We ran PBEsol+DMFT on Hf2VTiN4 (Pmm2, orthorhombic) and found that its computed VBM–CBM gap is 0.0 eV.
We ran HSE06 on TiNbAl4 (F-43m, cubic) (fixed LuNbAl4 cell) and found that its DOS near EF (about ±0.2 eV) is 0.373 states/eV per atom.
We ran HSE06 on Pd3Si2 (R-3m, rhombohedral) ((0001) in-plane biaxial strain of +2.4%, no out-of-plane cell relaxation) and found that its DOS near EF (about ±0.2 eV) is 0.309 states/eV per atom, its E_strain is 14.68 meV atom⁻¹ and its half-trace of the in-plane stress tensor (compression negative) is 6.445 GPa.
When Rb3AsSe4 (I-43m) is calculated with vdW-DF2, the formation energy from the elements is -0.9 eV atom⁻¹.
When wurtzite GaP (P63mc) (-1.5% biaxial strain in the (11-20) plane) is calculated with GFN1-xTB (tight binding), the E_strain is 4.594 meV atom⁻¹ and the half-trace of the in-plane stress tensor (compression negative) is -2.211 GPa.
We ran HSE06 on BaNbP2O8 (C2/m) (+2.25% uniaxial strain along [100], other dimensions held) (remark: doubtful: a missing or small moment may come from starting with too little spin, or none) and found that its computed VBM–CBM gap is 0.0 eV.
We ran WC on Zr2MoAu (P4/mmm) and found that its lowest q = 0 optical phonon frequency ν_opt (minus sign if imaginary) is 108.4 cm^-1.
We ran vdW-DF2 on TiZn2Si (P4/mmm, tetragonal) and found that its ρλ perpendicular to the c-axis is 13.32 10⁻¹⁶ Ω m² and its ρλ along the c-axis is 17.63 10⁻¹⁶ Ω m².
We ran r2SCAN on Ti4NbVSi4 (P4/m, tetragonal) and found that its DOS near EF (about ±0.4 eV) is 0.528 states/eV per atom, its highest Gamma-point phonon wavenumber of the calculated cell is 473.9 cm^-1 and its formation energy referenced to the P4/mbm phases of Ti2NbSi2 and Ti2VSi2 is 7.569 meV atom⁻¹.
We ran r2SCAN on Ca5NbO6 (C2/m, monoclinic) (-1.2% axial strain in the [100] direction) and found that its atomic volume is 13 A^3/atom.
As measured, unstrained BaSi2 (P-3m1) has a volume of 25.20 Å³/atom (diffraction). We ran SG4 on BaSi2 (P4332) (+1% biaxial strain in the (111) plane) and found that its atomic volume is 25 A^3/atom.
Measurements on RbCeS2 (R-3m) find a volume of 29.77 Å³/atom (293 K, diffraction). We ran optB86b-vdW on RbCeS2 (R-3m, rhombohedral) and found that its atomic volume is 29 A^3/atom.
When CaO2 (I4/mmm) is measured, the density is 3.23 g/cm³. When calcium dioxide (I41/amd, tetragonal) is calculated with r2SCAN, the crystallographic density Dx is 2.361 g/cm³, the average nearest-neighbor distance is 2.031 Å, the cell parameter a is 3.695 Å, the c-axis lattice parameter is 14.85 Å and the shortest Ca nearest-neighbor distance is 2.178 Å.
When AlGa2PAs2 (I-4m2, tetragonal) is calculated with GFN1-xTB (tight binding), the highest Gamma-point phonon wavenumber of the calculated cell is 352.2 cm^-1.
We ran PBEsol on TaZrC (P3m1, trigonal) (fixed HfZrC cell) and found that its ρλ perpendicular to the c-axis is 8.579 10⁻¹⁶ Ω m² and its ρλ along the c-axis is 8.242 10⁻¹⁶ Ω m².
When Ir2Te (P63/mmc, hexagonal) is calculated with r2SCAN, the lowest q = 0 optical phonon frequency ν_opt (minus sign if imaginary) is 54.81 cm^-1.